Computed values

Task: estimate the DFT-r2SCAN result for SrGa2N2 [R-3m, No. 166].
Answer: r2SCAN-BTE phonon thermal conductivity at 300 K, maximised over all directions 15.89 W/(m K)

Q: What does DFT-r2SCAN give for LaSnO [P4/nmm, No. 129] (remark: without scattering by electrons; metallic, and in good metals electrons carry most of the heat; the lattice part leaves out scattering by electrons, so may be too high)?
A: The electronic heat conductivity λ_e at 300 K by the Wiedemann–Franz–Lorenz law is 16.00 W/(m K), the κ_lat along the a axis at 300 K from the phonon Boltzmann equation in r2SCAN is 3.79 W/(m K), the κ_ph(300 K) parallel to b from the Peierls–Boltzmann equation at the r²SCAN level is 3.79 W/(m K), the r2SCAN BTE lattice thermal conductivity along c at 300 K is 0.86 W/(m K), the κ_L (avg., isotopically pure, 300 K, r2SCAN-BTE) is 2.82 W/(m K) and the r2SCAN-BTE phonon thermal conductivity at 300 K, maximised over all directions is 3.79 W/(m K).

Task: estimate the DFT-r2SCAN result for CaIn5O8 [F-43m].
Answer: root mean square Fermi velocity 6.38 10⁵ m/s, plasma energy along the a direction 2.66 eV, plasma energy along the b direction 2.66 eV and ω_p (E ∥ c) 2.66 eV

Task: estimate the r²SCAN+U+rVV10 result for chromium triiodide (CrI3) [P63/mcm, No. 193].
Answer: calculated E_g (direct) 1.17 eV and calculated SOC-corrected band gap 0.90 eV
When CrI3 (C2/m) is measured, the optical gap is 1.14 eV (single crystal, 300 K, transmittance and reflectance). When CrI3 (phase not stated) is measured, the band gap is 1.2 eV (bulk, approximate).

Task: estimate the DFT-PBEsol result for alpha-diniobium carbide [Pnma, No. 62].
Answer: square-wire resistivity ρ (w = 8 nm, T = 300 K) 64.6 uOhm cm

Task: estimate the DFT-r2SCAN result for antiperovskite Er3TlC.
Answer: D_calc 10.58 g/cm3, ΔE vs. competing phases -164 meV/atom and Fermi-level density of states 0.05 per eV per atom

Q: What does DFT-r2SCAN give for a DyZn5(30-31) slab [P6/mmm, No. 191]?
A: The workfunction is 3.9 eV.

Task: estimate the r²SCAN+rVV10 result for AgZnGaTe3 [C2221].
Answer: D_calc 5.87 g/cm3, ΔE vs. competing phases 8 meV/atom and cohesive energy E_c 2.92 eV per atom

Task: estimate the DFT-r2SCAN result for ThAl4C4 [I4/m, No. 87].
Answer: calculated band gap 0.2 eV

Q: What does r²SCAN, with independent particles give for Hf3AsN [Cmcm, No. 63]?
A: The imaginary part of the film's refractive index at 365 nm is 2.18 and the film refractive index at 365 nm is 2.20.

Q: What does DFT-r2SCAN give for the (10-1) surface of Pd9Te4 [P21/c]?
A: The specific surface energy is 0.8 J/m2.

Task: estimate the r²SCAN+rVV10 result for Sr8Sb4OF2 [I4/mmm].
Answer: formation energy -2.0 eV per atom

Q: What does r²SCAN+U give for CrMoO4 [C2/m, No. 12]?
A: The shear modulus G is 50 GPa and the Young's modulus E is 135 GPa.

Task: estimate the DFT-r2SCAN result for Hf4CO [P2/m].
Answer: D_calc 13.09 g/cm3, ΔE vs. competing phases 64 meV/atom, cohesive energy E_c 7.34 eV per atom and Fermi-level density of states 0.40 per eV per atom

Q: What does DFT-r2SCAN give for W2Si [Fddd, No. 70]?
A: The magnetization M is 0.0 Bohr magnetons per atom.

Q: What does DFT-r2SCAN give for SmNiSi3 [Cmmm, No. 65]?
A: The intermediate principal plasma energy normalized to the largest is 0.92, the solar absorptivity of a planar surface is 48 %, the visible light transmittance of a film 200 nm thick is 0.00 %, the Q_LSP (−ε′/ε″) at 555 nm is 0.00, the reflectance (555 nm) is 51 % and the reflectance contrast between polarisations at 555 nm is 9 points.

Task: estimate the DFT-r2SCAN result for La3BiTe2 [P-3m1, No. 164].
Answer: magnetization M 0.0 Bohr magnetons per atom

Q: What does r²SCAN+U give for Ni15Ti4O24 [P-3m1]?
A: The formation energy is -1.8 eV per atom.

Q: What does DFT-r2SCAN give for Si2TeS2 [Cc]?
A: The r2SCAN electronic dielectric constant is 5.99.

Task: estimate the DFT-HSE06 result for Gd6WO12 [R-3, No. 148].
Answer: calculated E_g (direct) 4.46 eV and calculated SOC-corrected band gap 4.27 eV

Q: What does DFT-r2SCAN give for Ca4RuO6 [R-3c, No. 167]?
A: The formation energy is -2.7 eV per atom.

Q: What does DFT-HSE06 give for RbIrS2 [R-3m]?
A: The calculated band gap is 2.3 eV.

Q: What does Boltzmann equation in r²SCAN+rVV10 give for SiTeS [P-1, No. 2] (temperature: 300) (remark: relaxed again to a c axis 13% shorter than its try's)?
A: The direction-averaged lattice contribution to the thermal conductivity at 300 K from Boltzmann transport theory at the r2SCAN level is 3.19 W/(m K), the lattice thermal conductivity along the least conductive direction at 300 K (BTE, r2SCAN) is 0.81 W/(m K), the ratio of κ_L in the most conductive direction to that in the least conductive at 300 K (Boltzmann transport, r²SCAN) is 9.29, the r2SCAN BTE mode-averaged phonon linewidth normalized by frequency at 300 K is 1.77 % and the fractional contribution of intermode tunnelling to κ_ph at T = 300 K from the phonon Boltzmann equation in r2SCAN is 1.38 %.

Q: What does DFT-r2SCAN give for Pb(OH)I [Pnma]?
A: The volume per atom is 22 Å³/atom.
When it is measured, the volume is 21.56 Å³/atom (diffraction).

Task: estimate the r²SCAN+U result for a double perovskite Sr2FeSbO6(112) slab [P21/c, No. 14].
Answer: specific surface energy 1.4 J/m2

Q: What does DFT-PBEsol give for a Ti6AuIn(201) slab [Pm-3, No. 200]?
A: The specific surface energy is 2.2 J/m2.

Q: What does r²SCAN+rVV10 give for Ti5Te4 [I4/m, No. 87]?
A: The D_calc is 6.17 g/cm3, the ΔE vs. competing phases is -73 meV/atom, the cohesive energy E_c is 4.64 eV per atom and the Fermi-level density of states is 0.49 per eV per atom.

Task: estimate the r²SCAN+rVV10 result for a La3ZrSb5(11-20) slab [P63/mcm, No. 193].
Answer: workfunction 3.5 eV

Q: What does DFT-r2SCAN give for SrCa2O3 [P-3m1, No. 164]?
A: The volume per atom is 15 Å³/atom.

Task: estimate the DFT-r2SCAN result for LiMgP [P-43m, No. 215].
Answer: formation energy -0.9 eV per atom

Task: estimate the DFT-r2SCAN result for Ag2HgGeTeS3 [Cm, No. 8].
Answer: r2SCAN λ_ep at a hole doping of 0.1 h⁺/atom 0.30, logarithmic average phonon frequency ω_log at 0.1 holes per atom in r2SCAN 8.1 meV, r2SCAN superconducting transition temperature from anisotropic theory with 0.1 holes per atom 0.0 K and superconducting T_c at 0.1 holes/atom (r2SCAN) 0.0 K

Q: What does Meep, on r²SCAN give for Y12Cu5Bi [Immm, No. 71]?
A: The dense-line contrast of the mask is 95.1 % and the mask-induced best-focus difference between two pitches is 11.2 nm.